Computed values

Compound & Symmetry & System & Method & Remark & Result & measured \\
\hline
Cu3Au-type Ni3Mn & - & - & DFT (r2SCAN) & without LO-TO splitting & top optical phonon 298 cm-1 & - \\
RbLiO & Pnma & at 300 K & DFT (r2SCAN) & - & frequency below which heat is carried in 100 nm grains (50%) 108 cm-1; frequency below which heat is carried in 100 nm grains (90%) 411 cm-1 & - \\
Bi2Mg2Ca & P-3m1 & - & r2SCAN+rVV10 & - & highest mode slope 5.6 cm-1/GPa; highest mode Gruneisen parameter 0.93; least Gruneisen parameter of modes from 50 cm-1 0.93; bulk modulus 40 GPa & bulk modulus 37 GPa (synchrotron XRD in a diamond anvil cell) \\
BaCaZnP2 & Cmc21 & at 600 K & r2SCAN+rVV10 & - & lattice thermal conductivity within one 100 nm grain (a) 1.5 W/(m K); lattice thermal conductivity within one 100 nm grain (b) 0.85 W/(m K); lattice thermal conductivity within one 100 nm grain (c) 1.0 W/(m K) & - \\